CoAg7 (Fm-3m, cubic); HSE12 (remark: not the ground state); computed band gap 0.0 eV
CsSe3Cl (R3m, rhombohedral); AM05 (remark: doubtful); mean electron effective mass 2.34 electron masses
HfW2Se4Te2 (P3m1, trigonal); rVV10; volume 24 Å³ per atom
ordered Cd0.75Zn0.25Se0.25Te0.75 (P3m1, trigonal); r2SCAN; elastic constant C13 29.50 GPa; elastic constant C33 82.07 GPa; elastic constant C44 13.45 GPa; Poisson's ratio (Hill average) 0.339; longitudinal speed of sound in a polycrystal 3.423 km/s; transverse speed of sound in a polycrystal 1.688 km/s
Zr4NbN4 (I4/m, tetragonal); PBEsol+DMFT; largest lasting moment of a d shell in the paramagnet 0.129 μB; largest instantaneous moment of a d shell 1.663 μB; mass enhancement of the quasiparticles 1.052
SrZrWO6 (P312, trigonal); SCAN (remark: doubtful: it includes the strain energy of another functional's geometry); formation energy -3.1 eV per atom
ordered GaSb0.25As0.75 (Pm, monoclinic); evGW@r2SCAN; computed band gap 0.7 eV [observed: GaSb0.25As0.75 (alloy, F-43m): band gap = 1.08 eV (film, 300 K, photoemission)]
C15 PuAl2; HISS (remark: not the ground state); net magnetic moment 1.9 μB per atom
BiTe (F-43m, cubic); PBEsol; volume 45 Å³ per atom [observed: BiTe (P-3m1): volume = 33.89 Å³/atom (diffraction)]
La2RhPt3Pb4 (P-4m2); r2SCAN; volume 24 Å³ per atom
Co2B (P6_3/mmc, hexagonal), lattice parameters set to Pt2B values; PBEsol; elastic constant C44 28.86 GPa; largest spin moment on one atom 1.286 μB [observed: unstrained Co2B (I4/mcm): ordered moment = 0.81 μB (single crystal, for Co, magnetometry)]
MnFe8Pd2Ni (Pmm2, orthorhombic); HISS; net magnetic moment 2.5 μB per atom
Ga2AlNSb2 (P3m1, trigonal); TPSS; density of states within about 0.4 eV of the Fermi level 0.223 states/eV per atom
KTaO3 (Pm-3m, cubic), +2% (110) biaxial strain, out-of-plane dimension fixed; GLLB-SC; computed band gap 4.3 eV [observed: unstrained KTaO3 (perovskite, cubic, Pm-3m): band gap = 3.65 eV (77 K, second of two analyses, Faraday effect)]
CuRu4Ni3 (P2/m, monoclinic); r2SCAN; computed band gap 0.0 eV
ordered Al0.25Ga0.75Te0.25Se0.25S0.5 (P1, triclinic), 0% unlike-species pairs, P1 ordering; HSE12s; computed band gap 1.9 eV